Computed values

At the r2SCAN+rVV10 level, Ba3ReN4F (space group Pnma) (no spin) shows a heat of formation of -1.58 eV/atom.

According to DFT-r2SCAN, alpha-BW has a heat of formation of -0.38 eV/atom. Measurements on it find a formation enthalpy of -0.368 eV/atom (tetragonal, 298 K).

According to DFT-r2SCAN, zinc-blende CoN has a heat of formation of 0.11 eV/atom.

At the DFT-r2SCAN level, orthorhombic Ca4GeSn3 (space group Pmm2, no. 25) shows a heat of formation of -0.73 eV/atom.

According to DFT-r2SCAN, trigonal Al5GaO9 (space group P-3, no. 147) has a heat of formation of -3.10 eV/atom.

At the DFT-r2SCAN level, hexagonal AlHf6NiSb (space group P-6, no. 174) shows a heat of formation of -0.46 eV/atom.

At the DFT-r2SCAN level, rhombohedral Be2F17H4Li2Lu3NNa (space group R3, no. 146) shows a heat of formation of -3.22 eV/atom.

According to DFT-r2SCAN, orthorhombic CLuSiTc2 (space group Cmcm, no. 63) has a heat of formation of -0.28 eV/atom.

According to DFT-r2SCAN, tetragonal Cu2OTi2Y2 (space group I4/mmm, no. 139) has a heat of formation of -1.01 eV/atom.

According to r2SCAN+rVV10, monoclinic InSSe (space group P21/c, no. 14) has a heat of formation of -0.52 eV/atom.

According to DFT-r2SCAN, HfAl (space group R-3m) has a heat of formation of -0.47 eV/atom. In experiments on HfAl (Cmcm), the formation enthalpy is -79.79 kJ/mol, or -0.4135 eV/atom (direct synthesis calorimetry).

According to DFT-r2SCAN, Ti6Sn2N (space group Fm-3m) has a heat of formation of -0.71 eV/atom.

At the DFT-r2SCAN level, trigonal Cr4GeMn3S5Se3Zn2 (space group P31m, no. 157) shows a heat of formation of -0.68 eV/atom.

At the DFT-r2SCAN level, hexagonal B4InSc3 (space group P-6m2, no. 187) shows a heat of formation of -0.77 eV/atom.

At the DFT-r2SCAN level, orthorhombic B4InTa2Ti (space group Pmmm, no. 47) shows a heat of formation of -0.64 eV/atom.

According to DFT-r2SCAN, tetragonal C2MoTa (space group P4/mmm, no. 123) has a heat of formation of -0.26 eV/atom.

At the DFT-r2SCAN level, tetragonal CoReV2 (space group P4/mmm, no. 123) shows a heat of formation of -0.27 eV/atom.

At the DFT-r2SCAN level, hexagonal C7RuW6 (space group P-6, no. 174) shows a heat of formation of -0.07 eV/atom.

According to DFT-r2SCAN, orthorhombic Ga8Y3 (space group Immm, no. 71) has a heat of formation of -0.62 eV/atom.

At the DFT-r2SCAN level, rhombohedral ReW9 (space group R-3m, no. 166) shows a heat of formation of 0.01 eV/atom.

According to r2SCAN+rVV10, tetragonal Al3InN4 (space group I-42m, no. 121) has a heat of formation of -1.25 eV/atom.

According to DFT-r2SCAN, hexagonal C6Ge3Ta5Ti2V2 (space group P-6m2, no. 187) has a heat of formation of -0.67 eV/atom.

According to DFT-r2SCAN, tetragonal Al3YZr8 (space group P4/mmm, no. 123) has a heat of formation of -0.26 eV/atom.

At the DFT-r2SCAN level, Li7CuTe2O10 (space group P-1) shows a heat of formation of -1.74 eV/atom.

At the DFT-r2SCAN level, tetragonal SiTi3 (space group I-4, no. 82) shows a heat of formation of -0.51 eV/atom.

According to DFT-r2SCAN, Ni2TaAl (space group Fm-3m) has a heat of formation of -0.47 eV/atom.

According to DFT-r2SCAN, hexagonal B4HfInMg2 (space group P-6m2, no. 187) has a heat of formation of -0.46 eV/atom.

According to DFT-r2SCAN, tetragonal Al2NiZn (space group P42/mnm, no. 136) has a heat of formation of -0.34 eV/atom.

At the DFT-PBEsol level, orthorhombic Ir2Mg2Si (space group Immm, no. 71) shows a heat of formation of -0.55 eV/atom.

At the DFT-r2SCAN level, orthorhombic B3HfW (space group Cmcm, no. 63) shows a heat of formation of -0.76 eV/atom.

According to DFT-r2SCAN, orthorhombic B3Y (space group Amm2, no. 38) has a heat of formation of -0.59 eV/atom.

At the DFT-r2SCAN level, Ti9Re7Ni2 (space group P-31m) shows a heat of formation of -0.44 eV/atom.